## monoclinic Ca2CdI2Br4 (space group C2/m)
HSE06+D3(BJ) results
mean atomic volume: 32 Å³/atom

## Bi2Te3 (space group I41md)
DFT-r2SCAN results
remark: doubtful: it relaxed to a cell whose proportions differ from the given one's by over 8%
formation energy from the elements: 0.0 eV/atom
experiment: Bi2Te3 (R-3m): formation enthalpy -0.16 eV/atom (298 K)

## Hf2GePtS8 (space group C2/m)
LC-ωPBE results
computed minimum direct energy gap: 5.942 eV

## Ta4Ni5Ir3 (space group C2/m)
HSEsol results
mean atomic volume: 13 Å³/atom

## orthorhombic Pb3CdTe4 (space group Pmmm), (001) plane strained biaxially by +2%, remaining dimensions unchanged
DFT-r2SCAN results
energy relative to the unstrained structure: 8.148 meV/atom
average in-plane stress (tensile positive): 1.873 GPa

## trigonal ordered In0.5Ga0.5S0.5Se0.5 (space group P3m1), biaxial ε∥ = -0.75%, (0001) plane
DFT (LDA) results
computed bandgap energy: 0.5 eV

## InGa3Te3Se (space group P3m1)
PET-OMat-S+D3(BJ) (machine-learned potential) results
remark: without LO-TO splitting
highest phonon wavenumber at q = 0 (without LO–TO splitting): 278 cm-1

## tetragonal CuInSnTe4 (space group I-4)
r2SCAN+SOC results
remark: doubtful
average electron effective mass: 0.32 m_e

## cubic TaNiGa (space group F-43m), biaxial ε∥ = +1%, (001) plane
optB88-vdW results
mean atomic volume: 16 Å³/atom

## tetragonal Hf2TiTaN (space group P4/mmm)
SevenNet-0 (machine-learned potential) results
mean atomic volume: 17 Å³/atom

## rhombohedral Ca2InIO6 (space group R3)
LC-ωPBE results
bulk modulus K: 78 GPa

## hexagonal Rb2AgAuTe2 (space group P-6m2)
DFT-PBEsol results
modulus of rigidity (Hill average): 15.53 GPa
Young's modulus (Voigt–Reuss–Hill average): 39.60 GPa
C11: 78.83 GPa
C12: 40.99 GPa
C13: 10.70 GPa
C33: 29.00 GPa

## orthorhombic VPt2 (space group Cmcm)
r2SCAN+SOC results
mean atomic volume: 14 Å³/atom
experiment: VPt2 (Immm): volume 14.39 Å³/atom (diffraction)

## orthorhombic CoCu (space group Amm2)
DFT-r2SCAN results
mean atomic volume: 11 Å³/atom

## orthorhombic ordered Hf0.75Zr0.25 (space group Pmm2), lattice parameters set to Sc3Zr values
DFT-HSE06 results
computed bandgap energy: 0.0 eV

## hexagonal Hf2CSb (space group P6_3/mmc)
DFT-PBEsol results
C33: 269.8 GPa
C44: 118.0 GPa
ν (Hill average): 0.302
polycrystalline longitudinal elastic wave velocity vl: 4.544 km s⁻¹
vt (polycrystal): 2.422 km s⁻¹
θD from elastic constants: 313.8 K

## Hg3Zn2S5 (space group R3m)
DFT (LDA) results
computed bandgap energy: 0.0 eV

## monoclinic Zr2NiSi (space group P2_1/m)
DFT-r2SCAN results
remark: without LO-TO splitting
highest phonon wavenumber at q = 0 (without LO–TO splitting): 350 cm-1

## rhombohedral Sn2Pb3Se2Te3 (space group R3m)
DFT-PBEsol results
mean atomic volume: 30 Å³/atom

## zircon LuVO4
DFT-r2SCAN results
highest Γ-point phonon frequency of the simulation cell: 922.4 cm-1

## trigonal CsLiTeBr6 (space group P312)
DFT-PBEsol results
modulus of rigidity (Hill average): 4.51 GPa
Young's modulus (Voigt–Reuss–Hill average): 11.92 GPa
C11: 19.21 GPa
C12: 8.26 GPa
C13: 8.13 GPa
C33: 14.38 GPa

## hexagonal ordered CdS0.5Se0.5 (space group P6_3mc)
DFT-PBEsol results
remark: without LO-TO splitting
highest phonon wavenumber at q = 0 (without LO–TO splitting): 286 cm-1

## CaRuO4 (space group I41/a)
optB88-vdW results
maximum site-projected spin moment: 0.965 μ_B

## tetragonal SrRhZn (space group P4/nmm)
DFT-r2SCAN results
ρph(300 K) in the ab plane: 12.80 μΩ cm
c-axis electron-phonon resistivity at room temperature: 66.11 μΩ cm
electron-phonon coupling parameter: 0.322
electronic mean free path at room temperature: 9.817 nm

## rhombohedral LiSnNO (space group R3m), lattice parameters set to LiGeNO values
DFT-r2SCAN results
average nearest-neighbor distance ⟨dNN⟩: 1.880 angstrom
average nearest-neighbor distance at the 4-coordinate Sn site: 1.959 angstrom

## tetragonal RhAgCu4 (space group P4/mmm)
DFT-r2SCAN results
ρλ along the c-axis: 13.90 10⁻¹⁶ Ω m²

## cubic MgScIrPb (space group F-43m)
MS0 results
formation energy from the elements: -0.3 eV/atom

## trigonal Sc3TiSn2N2 (space group P3m1)
MS2 results
average DOS within approximately ±0.2 eV of the Fermi level: 0.398 states/eV per atom

## trigonal Sn3PtS6Se2 (space group P3m1), +1.2% strain applied along the [11-20] axis
HSE12 results
computed minimum direct energy gap: 2.400 eV

## tetragonal YPt3Ga4 (space group P4/mmm)
r2SCAN-L results
mean atomic volume: 18 Å³/atom

## HfRuAl2 (space group I-4m2)
DFT-PBEsol results
highest Γ-point phonon frequency of the simulation cell: 356.9 cm-1

## orthorhombic ordered In0.5Al0.5P0.5As0.5 (space group Pmm2), -1.5% strain applied along the [001] axis
DFT-HSE06 results
remark: without LO-TO splitting
highest phonon wavenumber at q = 0 (without LO–TO splitting): 415 cm-1